| Crystal | Symmetry | System | expt. | Method | Remark | Result |
|---|---|---|---|---|---|---|
| Ba1 Nb1 O6 Ta1 | #149 | - | - | PBE | - | net magnetic moment 0.00 μB/atom |
| Cs2 Pt1 | #225 | - | - | PBE | - | net magnetic moment 0.00 μB/atom |
| FeRhAs | Pnma | - | - | PBE | - | volume 13.6 Å³/atom |
| Mn2Pd5Ge | P4/mmm | - | - | PBE | - | density 9.82 g/cm³; energy above competing phases 42 meV/atom; cohesive energy 4.09 eV/atom; states at Fermi level 0.26 per eV per atom |
| La1 Si1 Zn1 | #194 | - | - | PBE | - | volume 22.6 Å³/atom |
| ordered Rb0.5K1.5PtTe2 | #8 | - | - | HSE06 | - | theoretical least direct gap 2.27 eV |
| C1 N1 Na1 O1 | #160 | start: r²SCAN | - | GW (G₀W₀@r2SCAN) | - | theoretical band gap 8.25 eV |
| Ce1 F4 La1 Te1 | #160 | - | - | HSE06 | - | formation energy -3.76 eV/atom |
| double perovskite Ba2MnWO6 | - | - | - | r2SCAN+U | - | density 7.28 g/cm³; energy above competing phases -59 meV/atom |
| Be1 F1 H1 | #14 | - | - | HSE06 | - | theoretical least direct gap 7.46 eV |
| ordered HgI1.75Br0.25 | #25 | - | - | r2SCAN+D3 | - | theoretical band gap 1.44 eV |
| NH4IO4 | I41/a | - | - | r2SCAN+D4 | - | theoretical band gap 3.23 eV |
| Cu1 Fe1 Mn1 Se3 | #21 | - | - | r²SCAN | - | formation energy -0.52 eV/atom |
| Ba1 Ge1 Pt1 | #198 | - | - | PBE | - | net magnetic moment 0.00 μB/atom |
| Cl4 Lu1 Na1 | #13 | - | - | PBE | - | density 3.36 g/cm³; energy above competing phases 4 meV/atom; cohesive energy 3.97 eV/atom |
| K5 O8 Ti3 | #2 | - | - | r2SCAN+U | - | formation energy -2.54 eV/atom |
| Bi1 Pb3 Rb3 | #161 | - | - | r²SCAN | - | net magnetic moment 0.00 μB/atom |
| Np3 O10 Rb2 | #139 | - | - | r²SCAN | - | net magnetic moment 0.00 μB/atom |
| Cl1 Eu2 P1 | #166 | - | - | r²SCAN | - | bulk modulus 36 GPa |
| Gd1 Si6 Th2 | #191 | - | - | r²SCAN | - | largest atomic moment 7.08 μB; magnetisation 0.00 T; size of the spin polarisation at Fermi level 0.0 %; lead of parallel spins over the best other order -3 meV per magnetic atom |
| PaOCl3 | P42/mnm | - | - | r2SCAN+rVV10 | - | volume 26.3 Å³/atom |
| TiFeRu4Ge2 | I41/amd | - | - | r2SCAN+rVV10 | - | density 10.13 g/cm³; energy above competing phases 3 meV/atom; cohesive energy 6.10 eV/atom; states at Fermi level 0.22 per eV per atom |
| Na2 O4 Te1 | #13 | - | Na2 O4 Te1 (Pbcn): volume = 13.22 Å³/atom (diffraction) | PBE | - | volume 15.9 Å³/atom |
| Br1 Cu1 Hg1 Se1 | #51 | - | Br1 Cu1 Hg1 Se1 (orthorhombic): density = 6.9 g/cm³ (X-ray density from lattice parameters, X-ray diffraction) | r2SCAN+rVV10 | - | density 6.92 g/cm³; energy above competing phases 23 meV/atom; cohesive energy 2.60 eV/atom |
| Cs2CdPdF6 | I4/mmm | - | - | r²SCAN | - | volume 18.6 Å³/atom |
| HfTa2N2 | R-3m | - | - | r²SCAN | - | net magnetic moment 0.00 μB/atom |
| Be13 Gd1 | #226 | - | - | r2SCAN+rVV10 | the magnetic order is undecided | largest atomic moment 7.12 μB; magnetisation 0.65 T; size of the spin polarisation at Fermi level 8 % |
| Fe1 N2 Re1 | #187 | - | - | r²SCAN | - | gain of a non-collinear order over the lowest collinear one 0.0 meV per magnetic atom; gain of a non-collinear order with the crystal held 0.0 meV per magnetic atom; gain of a non-coplanar order over the lowest flat or collinear one 0.0 meV per magnetic atom; gain of the lowest order found, collinear or not, over the try's own 0.0 meV per magnetic atom; net moment per magnetic atom with spins free to turn 3.18 μB; magnetisation with spins free to turn 0.85 T |
| GdP | Fm-3m | - | - | r²SCAN | - | largest atomic moment 7.02 μB; magnetisation 0.00 T; size of the spin polarisation at Fermi level 0.0 %; lead of parallel spins over the best other order -1 meV per magnetic atom |
| Be1 K4 Sb2 | #166 | - | - | HSE06 | - | theoretical band gap 1.69 eV |
| Ni3Zn | I4/mmm | - | - | r²SCAN | - | density 9.11 g/cm³; energy above competing phases 13 meV/atom; cohesive energy 3.97 eV/atom; states at Fermi level 0.70 per eV per atom |
| B8 BaO | - | - | BaO (phase not stated): band gap = 3.8 eV (123 to 303 K) | HSEsol | - | theoretical band gap 3.54 eV |